Computed values

## Al2Nb3TiC2 in P3m1, trigonal, substitutional P on the C site (next to 6 Nb), 1 in 8
LDA results
DOS within ~0.4 eV of EF: 0.402 states/eV per atom

## NbWSe4 in P-6m2, V substituting for W, 1 in 4
GGA-PBEsol results
remark: doubtful
DOS within ~0.4 eV of EF: 0.521 states/eV per atom

## ordered In0.5Al0.5P(11-20) surface in P3m1, trigonal, 8.0 Å film
rSCAN results
remark: doubtful: it includes the strain energy of another functional's geometry
surface formation energy: 0.7 J m⁻²

## stishovite (SiO2) in P42/mnm, Ag substituting for Si, 1 in 8
LDA results
remark: doubtful: it includes the strain energy of another functional's geometry
energy of substitution: 10.6 eV

## Cu3Au-type Ir3Zr(111) surface, 11.5 Å film
GGA-PBEsol results
work function: 5.0 eV

## ordered Ga2.5Al0.5N2P in P3m1, trigonal, substitutional O on the N site (site 4 of 4), 8.33% O
GGA-PBE results
DOS within ~0.4 eV of EF: 0.087 states/eV per atom

## Fe2CoNi in Pmmm, (110) surface, 6.1 Å film
r²SCAN results
computed Eg: 0.0 eV

## ThCr2Si2-type Ru2BaAs2(101) surface, 7.9 Å film
GGA-PBE results
work function: 4.1 eV

## γ-gallium selenide, two-dimensional crystal, 3 layers
PBE+D3 results
effective mass of electrons: 0.13 m₀

## calcite-type scandium borate, substitutional Sn on the Sc site, 12.5% Sn
GGA-PBEsol results
unit cell dimension a: 4.789 angstrom
length of lattice vector c: 15.36 angstrom
doped-site bond distance d_avg, averaged over the 6 nearest neighbours: 2.225 angstrom
lattice volume change on a per-atom basis: 1.920 %

## ordered In0.5Ga0.5ScO3 in R3, rhombohedral
GGA-PBE results
remark: doubtful: it includes the strain energy of another functional's geometry
formation energy: -2.6 eV atom⁻¹

## Pd3Pt2NiSi3 in Amm2, orthorhombic
LDA results
remark: doubtful: it includes the strain energy of another functional's geometry
formation energy: -0.7 eV atom⁻¹

## cadmium metaarsenate in P-31m, trigonal, neutral interstitial As, 27-atom cell, from the pure elements
r²SCAN+rVV10 results
remark: doubtful: it includes the strain energy of another functional's geometry
defect formation energy: 5.7 eV

## NaLiNb2O6 in R3, Mg substituting for Na, 1 in 4
GGA-PBE results
energy of substitution: -0.2 eV

## SnPb2Se3 in P2/m, monoclinic, neutral vacancy on the Se sublattice (site 2 of 4), 24-atom cell
GGA-PBEsol results
computed HOMO-LUMO energy gap ΔEHL: 0.000 eV

## TlAgSe in Pnma, orthorhombic, substitutional As on the Se site, 1 in 8
GGA-PBE results
unit cell dimension a: 8.537 angstrom
cell parameter along the b axis: 4.648 angstrom
length of lattice vector c: 7.657 angstrom
doped-site bond distance d_avg, averaged over the 3 nearest neighbours: 2.635 angstrom
lattice volume change on a per-atom basis: -0.301 %

## NbYN2S in P-6m2, hexagonal
PET-OMat-S (machine-learned potential) results
remark: without LO-TO splitting
highest-frequency Γ mode without LO–TO splitting: 778 cm⁻¹

## Al2CuRu(110) surface in P4/mmm, tetragonal, 8.5 Å film
GGA-PBE results
remark: doubtful
DOS(EF): 0.349 states/eV per atom

## MgCdAsCl in P3m1
r²SCAN results
volume: 28 A^3/atom

## AgInSe2 in P3m1
MACE-MPA-0 (machine-learned potential) results
remark: without LO-TO splitting
highest-frequency Γ mode without LO–TO splitting: 203 cm⁻¹
experimental value: AgInSe2 (I-42d): highest zone-centre phonon = 219 cm⁻¹ (single crystal, polarised far-infrared reflectivity at room temperature)

## orthorhombic magnesium silicon nitride in Pna21, orthorhombic, substitutional Li on the Mg site, 1 in 8
MACE-MPA-0+D3(BJ) (machine-learned potential) results
energy of substitution: 1.4 eV

## ZnAgLi6(10-10) surface in R-3m, rhombohedral, 5.2 Å film
GGA-PBEsol results
remark: doubtful
DOS within ~0.2 eV of EF: 0.465 states/eV per atom

## Hf2Si3C5 in P3m1, trigonal, neutral vacancy on the Hf sublattice (site 1 of 2), 30-atom cell
GGA-PBEsol results
computed largest energy gap near the Fermi level: 0.756 eV
computed HOMO-LUMO energy gap ΔEHL: 0.000 eV

## cotunnite-type barium iodide(001) surface, 16.3 Å film
rSCAN results
remark: doubtful: it includes the strain energy of another functional's geometry
surface formation energy: 0.2 J m⁻²